Calculated properties

Mo4S5Se3 (Pm), -0.8% biaxial strain in the (001) plane / PBE+D3(BJ) / hole mass (harmonic mean over directions) 0.847 m_e / energy relative to the unstrained cell 2.057 meV/atom / mean in-plane stress, positive in tension -2.101 GPa
Ti$_2$PdSi$_3$ (C222) / GGA-PBE / volume 14.7 Å³ per atom
GeAs$_2$S$_2$Te$_2$ (I-4m2) / PET-OMAD-S (machine-learned potential) / volume 24.0 Å³ per atom
Ba$_2$Zr$_2$N$_3$F$_3$ (P4mm), -1% biaxial strain in the (001) plane / GGA-PBE / volume 17.4 Å³ per atom
Ti$_2$Sn$_3$O$_{10}$ (Cmmm) / GGA-PBE / mean electron mass 0.76 electron masses
KLiS$_2$ (P3m1) / DFT-LDA / mean electron mass 0.46 electron masses
Ga6PN5 (P31m), +1.5% biaxial strain in the (0001) plane, other dimensions held / GGA-PBEsol (remark: doubtful) / static permittivity 12.6
FeTeS (P2$_1$/c), -1% uniaxial strain along [010] / GGA-PBE / theoretical band gap 0.00 eV
Cu$_2$SeBr$_2$ (Pmmm), at 4 GPa / rev-vdW-DF2 (remark: doubtful: it relaxed to a cell whose proportions differ from the given one's by over 8%) / density of states within about 0.2 eV of the Fermi level 0.800 states/eV per atom
Zr2InC MAX phase (P63/mmc) / DFT-LDA / density of states within about 0.2 eV of the Fermi level 0.290 states/eV per atom
VCr$_2$MoN$_4$ (Pmm2) / SevenNet-0 (machine-learned potential) / bulk modulus 346 GPa
scandium orthotantalate (ScTaO$_4$) (Pmn2$_1$) / SevenNet-l3i5 (machine-learned potential) / shear modulus (Hill average) 24.14 GPa / Young's modulus (Hill average) 67.41 GPa / Poisson's ratio (Hill average) 0.396 / longitudinal speed of sound in a polycrystal 5.905 km/s / transverse speed of sound in a polycrystal 2.447 km/s / elastic Debye temperature 304.2 K
TaC (F-43m), +6.75% shear strain between [001] and [110] / GGA-PBEsol / lowest optical phonon at the zone centre (negative if imaginary) 627.4 cm⁻¹
Mo$_3$InS$_3$ (P6$_3$/m) / DFT-LDA / shear modulus (Hill average) 27.58 GPa / Young's modulus (Hill average) 69.45 GPa / elastic constant C11 41.33 GPa / elastic constant C12 18.50 GPa / elastic constant C13 34.43 GPa / elastic constant C33 339.2 GPa
HfPtS4 (P2/m) / PET-OMat-S+D3(BJ) (machine-learned potential) / lowest optical phonon at the zone centre (negative if imaginary) -39.40 cm⁻¹
In2Ga3AsN4 (P1) / HSE06@PBE / theoretical band gap 1.12 eV
YVO$_3$ (P6$_3$/mmc) / GGA-PBE / density of states within about 0.2 eV of the Fermi level 0.326 states/eV per atom / spin polarisation near the Fermi level 57.84 % / largest spin moment on one atom 1.667 μB [measured: YVO3 (low-temperature perovskite phase (below 75 K), Pnma): ordered moment = 1.72 μB (single crystal, for V, neutron diffraction magnetic refinement)]
InGa$_2$AlSb$_4$ (R3m), +3% uniaxial strain along [0001] / HSE / theoretical smallest direct gap 0.375 eV
AlB$_3$N$_4$ (Amm2) / rVV10 / lattice constant a 2.653 Å / lattice constant c 9.434 Å / density 2.341 g/cm³ / mean distance to the nearest neighbour 1.519 Å / shortest distance from N to its first shell of neighbours 1.367 Å / longest distance from N to its first shell of neighbours 1.670 Å
lead zirconate titanate 50/50 (Pb$_2$ZrTiO$_6$) (P4/mmm) / vdW-DF2 (remark: doubtful) / mean electron mass 0.79 electron masses
HfCoSi$_2$ (Pmmm) / GGA-PBEsol (remark: without LO-TO splitting) / top optical phonon 369 cm⁻¹
W3PtS2Se6 (P3m1) / PBE+D3(BJ) / density of states within about 0.4 eV of the Fermi level 0.232 states/eV per atom / shear modulus (Hill average) 37.23 GPa / Young's modulus (Hill average) 90.36 GPa / elastic constant C11 167.0 GPa / elastic constant C12 33.58 GPa / elastic constant C13 17.16 GPa
hafnium zirconate (HfZrO$_4$) (Pmmn), +0.5% uniaxial strain along [100] / SevenNet-0 (machine-learned potential) / energy relative to the unstrained cell 0.174 meV/atom / uniaxial stress, positive in tension 0.966 GPa
Mo$_6$AgPt (Pm-3) / GGA-PBEsol / energy of formation 0.10 eV per atom
SnSb$_2$Te$_4$, two-dimensional crystal, +0.75% biaxial strain in its plane / HSE06@PBE / ionization potential 5.12 eV
TlMgLaMoO$_6$ (F-43m) / GGA-PBE / volume 12.9 Å³ per atom
CoNiSi$_4$ (R-3m) / GGA-PBEsol / volume 12.7 Å³ per atom
ferroelectric lithium metaniobate / GGA-PBEsol (remark: doubtful) / mean electron mass 1.42 electron masses
HgZn$_2$S$_2$Se (P3m1) / Stillinger-Weber (force field) / shear modulus (Hill average) 30.61 GPa / Young's modulus (Hill average) 81.10 GPa / elastic constant C11 116.5 GPa / elastic constant C12 55.65 GPa / elastic constant C13 54.39 GPa / elastic constant C33 133.4 GPa
cubic gallium mononitride / PET-OMAD-S (machine-learned potential) / bulk modulus 179 GPa [measured: GaN (P63mc): bulk modulus = 210 GPa (isotropic average of measured elastic constants)]
TaMo (Pm-3m) / GGA-PBE / density 13.65 g/cm³ / mean distance to the nearest neighbour 2.797 Å / lattice constant a 3.230 Å / mean distance from the Ta site to its 8 nearest neighbours 2.797 Å
NaP$_2$BiSe$_6$ (P2$_1$) / r²SCAN / theoretical smallest direct gap 2.123 eV